Simulation summary

With DFT (PBEsol), we obtain for Ag substituting for In (site 1 of 4) in Au2In2SnSb (Pmm2) (1 in 8) a density of states within about 0.4 eV of the Fermi level of 0.386 states/eV per atom.
With hybrid DFT (HSE06), we obtain for a sheet of HfSeTe a calculated gap between filled and empty levels of 0.165 eV.
With DFT-LDA, we obtain for the (11-20) surface of Si2GeSn (R3m) (8.2 Å film, hydrogen-capped) an ionization energy of 4.65 eV.
With DFT (PBE), we obtain for Be<sub>4</sub>CuCd intermetallic (F-43m) (remark: doubtful) a density of states within about 0.4 eV of the Fermi level of 0.154 states/eV per atom.
With DFT (PBEsol), we obtain for TlPF<sub>6</sub> (thallous hexafluorophosphate) (R-3m) (ε<sub>biaxial</sub> = -1%, strain plane (0001) in the ordered-cell basis) a lattice constant a of 5.297 Å and a lattice constant c of 14.77 Å.
Calculations on Ru<sub>2</sub>GeSi (100) (P2<sub>1</sub>) (4.8 Å thin film) with DFT (r2SCAN) yield a calculated band gap of 0.00 eV. In the lab, bulk RuSi0.5Ge0.5 (alloy, P213) shows a band gap of 0.2 eV (electrical transport).
With MACE-MPA-0 (machine-learned potential), we obtain for the magnesium zinc aluminum sulfide MgZnAl<sub>4</sub>S<sub>8</sub> (F-43m) a shear modulus (Hill average) of 40.43 GPa, a Young's modulus (Hill average) of 105.6 GPa, a highest zone-centre vibration of the computed cell of 412.1 cm⁻¹, a Poisson's ratio (Hill average) of 0.306, a longitudinal speed of sound in a polycrystal of 7.089 km/s and a transverse speed of sound in a polycrystal of 3.751 km/s.
With DFT (PBEsol), we obtain for hessite (disilver telluride) a lattice constant a of 7.834 Å, a lattice constant b of 4.400 Å and a lattice constant c of 8.981 Å. Experiment gives Ag2Te (P21/c) a = 8.162, b = 4.467, c = 8.973 Å (monoclinic beta phase, P21/c setting, on the paper's own axes).
With r²SCAN0, we obtain for substitutional Al on the Ga site (6-fold site) in α-Ga<sub>4</sub>GeO<sub>8</sub> (1/8 substitution) a calculated widest gap near the Fermi level of 5.550 eV and a calculated gap between filled and empty levels of 5.550 eV.
With DFT-LDA, we obtain for the (10-10) face of GaSn intermetallic (P6<sub>3</sub>/mmc) (3.8 Å thin film) a density of states within about 0.2 eV of the Fermi level of 0.652 states/eV per atom.
Calculations on spinel ZnNi<sub>2</sub>O<sub>4</sub> with DFT (PBE) yield a volume of 10.1 Å³/atom.
Calculations on the (100) face of HfO<sub>2</sub> (hafnium(IV) oxide) (P4<sub>2</sub>/nmc) (7.1 Å thin film) with DFT (PBE) yield an electron affinity of 2.02 eV. Measurements on HfO2 (phase not stated) find an electron affinity of 2.5 eV.
With DFT (r2SCAN), we obtain for the (10-11) face of PdIr intermetallic (R-3m) (4.7 Å thin film) a work function of 5.21 eV.
Calculations on a neutral Ge monovacancy in GeSi<sub>2</sub>N<sub>4</sub> (Cc) (relative to the pure elements, supercell of 28 atoms) with MACE-MPA-0 (machine-learned potential) yield a formation energy of 8.39 eV.
With DFT-LDA, we obtain for the (100) face of yttrium rhodium silicide YRh<sub>2</sub>Si<sub>2</sub> (I4/mmm) (6.0 Å thin film) (remark: doubtful: it includes the strain energy of another functional's geometry) a surface energy of 2.37 J/m2.
With PBEsol+D3, we obtain for the (100) face of Al<sub>2</sub>Cu intermetallic (C2/m) (13.4 Å thin film) (remark: doubtful: it includes the strain energy of another functional's geometry) a surface energy of 1.38 J/m2.
With DFT (PBEsol), we obtain for Ag2InAlSe4 (I-4) a volume of 25.7 Å³/atom.
Calculations on the hafnium zirconium nitride HfZrN<sub>2</sub> (P4/nmm) with DFT (PBEsol) yield a lattice constant a of 3.195 Å and a lattice constant c of 18.13 Å.
With HSE06@PBE, we obtain for the (11-20) surface of wurtzite MgO (P63mc) (8.3 Å film) an electron affinity of 2.27 eV. Experiment gives MgO (rocksalt, Fm-3m) an electron affinity of 0.85 eV (300 K).
Calculations on the aluminum gallium nitride Al<sub>5</sub>GaN<sub>6</sub> (P31m) with DFT (PBEsol) yield a mean electron effective mass of 0.29 m_e.
With rev-vdW-DF2, we obtain for SiO<sub>2</sub> (silicon(IV) oxide) (I4/mcm) a lattice constant a of 5.656 Å and a lattice constant c of 4.744 Å.
With DFT (PBEsol), we obtain for the (11-20) surface of AuNiPdSn (P3m1) (8.0 Å film) a density of states within about 0.2 eV of the Fermi level of 0.566 states/eV per atom.
With DFT (PBE), we obtain for a slab cut parallel to the (001) plane of CaSi (calcium monosilicide) (thickness ~10 Å, Ba replacing the outermost Ca atoms) a work function of 2.11 eV.
With r²SCAN+D3(BJ), we obtain for the scandium yttrium oxide ScYO<sub>3</sub> (Cm) (remark: doubtful: it includes the strain energy of another functional's geometry) a formation energy of -3.77 eV/atom.